Formula; Space group; Functional; Result; expt.
SbAs; R3m; r2SCAN+rVV10; "⟨σ_abs⟩/V over the 700–1350 nm band for a small sphere in H₂O 2.5 μm² per μm³; ⟨σ_abs⟩/V over the 400–700 nm band for a small sphere in H₂O 7.2 μm² per μm³"; -
orthorhombic Sn₂IF₃; C222₁, no. 20; G0W0 with spin-orbit coupling; calculated energy gap 4.04 eV; -
tetragonal ZrH₂; -; PBEsol, Reuss's bound at 300 K; Reuss lower bound on the bulk modulus at T = 300 K from GGA-PBEsol 126 GPa; bulk modulus 119 GPa (body-centred tetragonal, powder, synchrotron X-ray diffraction in diamond anvil cell)
cubic ordered Mg₀.₅Zn₀.₅Ga₃; Fm-3m, no. 225; r2SCAN; "calculated density 6.08 g/cm³; energy above the convex hull of competing phases 108 meV per atom; cohesion energy 2.48 eV per atom; DOS at E_F 0.30 per eV per atom"; -
MgNi2Be3; P6/mmm; r2SCAN; magnetic moment 0.00 μB/atom; -
orthorhombic Ni₂MgLuB₈; Amm2, no. 38; PET-OMat, Reuss's bound at 300 K, on a structure that the potential relaxed and DFT didn't; MLIP-predicted bulk modulus (Reuss average) at 300 K 182.7 GPa; -
orthorhombic CuNiFeGe; Pmmm, no. 47; r2SCAN; E_form -0.02 eV per atom; -
rhombohedral Ca₃GeSe₄; R3m, no. 160; r2SCAN+rVV10; average electron effective mass 0.25 m_e; -